Calculated properties

Formula; Symmetry; observed; Method; Result
Th3P4-type La3Se4; -; -; optB86b-vdW; magnetic moment 0.0 Bohr magnetons per atom
tetragonal SrWO4; -; -; PBE0; high-frequency dielectric constant ε_∞ 3.19
hexagonal ReB2; No. 194; shear modulus 276 GPa (polycrystal, 300 K, resonant ultrasound spectroscopy), Young's modulus 661 GPa (hexagonal ReB2 type, 295 K, resonant ultrasound spectroscopy), Poisson's ratio 0.21 (hexagonal ReB2 type, 295 K, resonant ultrasound spectroscopy), C11 674 GPa (hexagonal ReB2 type, 295 K, resonant ultrasound spectroscopy), C12 192 GPa (hexagonal ReB2 type, 295 K, resonant ultrasound spectroscopy), C13 185 GPa (295 K, resonant ultrasound spectroscopy); HSE06+D3; "rigidity modulus μ of the isotropic aggregate 320 GPa; Young's modulus (isotropic average) 753 GPa; isotropic Poisson ratio ν 0.177; C11 738 GPa; C12 186 GPa; C13 132 GPa"
RuGa2; No. 70; -; r²SCANh; V/N 14 Å³ per atom
Dy4GaSbS9; Aea2; -; vdW-DF2; heat of formation -1.7 eV per atom
Li2B4O7; No. 110; formation enthalpy -804 kcal/mol (298 K); PBE; heat of formation -2.4 eV per atom
rock salt MgS; No. 225; cohesive energy 4.04 eV per atom (with the zero-point energy taken out); r2SCAN; cohesive energy E_coh 4.01 eV per atom
Cr23C6; Fm-3m; cohesive energy 5.02 eV per atom (cubic, atomization energy from thermochemical data at 298 K); r2SCAN; cohesive energy E_coh 4.23 eV per atom
antifluorite Mg2Pb; -; shear modulus 28.4 GPa (Voigt average from measured stiffnesses), Young's modulus 68.2 GPa, Poisson's ratio 0.21, C11 71.7 GPa, C12 22.1 GPa; r²SCAN0; "rigidity modulus μ of the isotropic aggregate 36.5 GPa; Young's modulus (isotropic average) 86.2 GPa; isotropic Poisson ratio ν 0.182; C11 87.6 GPa; C12 24.0 GPa; C13 24.0 GPa"
monoclinic Cu2GeS3; -; a = 6.449, b = 11.319, c = 6.428 Å (on the paper's own axes); optB86b-vdW; "unit-cell parameter a 6.445 angstrom; unit-cell edge length b 11.248 angstrom; cell parameter along the c axis 6.481 angstrom; lattice angle β 109.06 deg"
LaNiO2; P4/mmm; -; PBE+D3; m_spin(Ni) 0.65 μB
CuFeSe2; P-42m; CuFeSe2 (P-42c): volume 21.12 Å³/atom (diffraction); vdW-DF-cx; V/N 20 Å³ per atom